tetragonal AuPdRhV (P4mm) by r²SCAN → logarithmic volume derivative of the magnetic moment 2.12, incompressibility K 182 GPa
hexagonal iron tetraboride (FeB4) (P63/mmc) by r²SCAN → logarithmic volume derivative of the magnetic moment 4.20, incompressibility K 242 GPa [expt.: FeB4 (orthorhombic Pnnm): bulk modulus = 252 GPa (300 K, single crystal X-ray diffraction in diamond anvil cell)]
La3Cu2 (I4/mmm) by r²SCAN → logarithmic volume derivative of the magnetic moment 1.84, incompressibility K 41.6 GPa
orthorhombic Ba2Ga2Zn (Immm) by r²SCAN → logarithmic volume derivative of the magnetic moment -0.06, incompressibility K 31.4 GPa
hexagonal La7Y2 (P-62m) by r²SCAN → logarithmic volume derivative of the magnetic moment 6.02, incompressibility K 24.1 GPa
Mn2Se3 (C2/m) by r²SCAN → logarithmic volume derivative of the magnetic moment 0.34, incompressibility K 43.5 GPa
V6MnCo (P4/mmm) by r²SCAN → logarithmic volume derivative of the magnetic moment 6.02, incompressibility K 161 GPa
Mn2Pd9Au (P4/mmm) by r²SCAN → logarithmic volume derivative of the magnetic moment 0.29, incompressibility K 166 GPa
monoclinic BBiTi4 (P21/m) by r²SCAN → logarithmic volume derivative of the magnetic moment 2.31, incompressibility K 110 GPa
tetragonal BiRh2Y (P4/mmm) by r²SCAN → logarithmic volume derivative of the magnetic moment 4.62, incompressibility K 126 GPa
tetragonal As2SiV4 (I4/mcm) by r²SCAN → logarithmic volume derivative of the magnetic moment 4.52, incompressibility K 110 GPa
RhPt4 (R-3m) by r²SCAN → logarithmic volume derivative of the magnetic moment 3.80, incompressibility K 258 GPa
monoclinic CoSc5 (C2/m) by r²SCAN → logarithmic volume derivative of the magnetic moment 1.11, incompressibility K 60.1 GPa
monoclinic ClFeO7Te3 (P21/c) by r2SCAN+U+rVV10 → logarithmic volume derivative of the magnetic moment 0.03, incompressibility K 38.0 GPa
AuCu3-type GdSn3 by r²SCAN → logarithmic volume derivative of the magnetic moment 0.04, incompressibility K 62.7 GPa
tetragonal Mn2Ta3V (P4/mmm) by r²SCAN → logarithmic volume derivative of the magnetic moment 20.9, incompressibility K 215 GPa
C14 Mn2Nb by r²SCAN → logarithmic volume derivative of the magnetic moment 1.58, incompressibility K 113 GPa
hexagonal Ga2MnSc6 (P-62m) by r²SCAN → logarithmic volume derivative of the magnetic moment 0.63, incompressibility K 69.8 GPa
cubic CrFeV2 (Fm-3m) by r²SCAN → logarithmic volume derivative of the magnetic moment 3.05, incompressibility K 111 GPa
tetragonal GaGeMn2 (I4mm) by r²SCAN → logarithmic volume derivative of the magnetic moment 1.02, incompressibility K 70.7 GPa
tetragonal Al5CoRh4 (P4/mmm) by r²SCAN → logarithmic volume derivative of the magnetic moment 3.00, incompressibility K 207 GPa
rhombohedral HfMnO3 (R-3) by r2SCAN+U → logarithmic volume derivative of the magnetic moment 0.10, incompressibility K 156 GPa
orthorhombic Al2Sc2Zr (Cmcm) by r²SCAN → logarithmic volume derivative of the magnetic moment 2.26, incompressibility K 85.0 GPa
Gd2B3C2 (Cmmm) by r²SCAN → logarithmic volume derivative of the magnetic moment 0.04, incompressibility K 145 GPa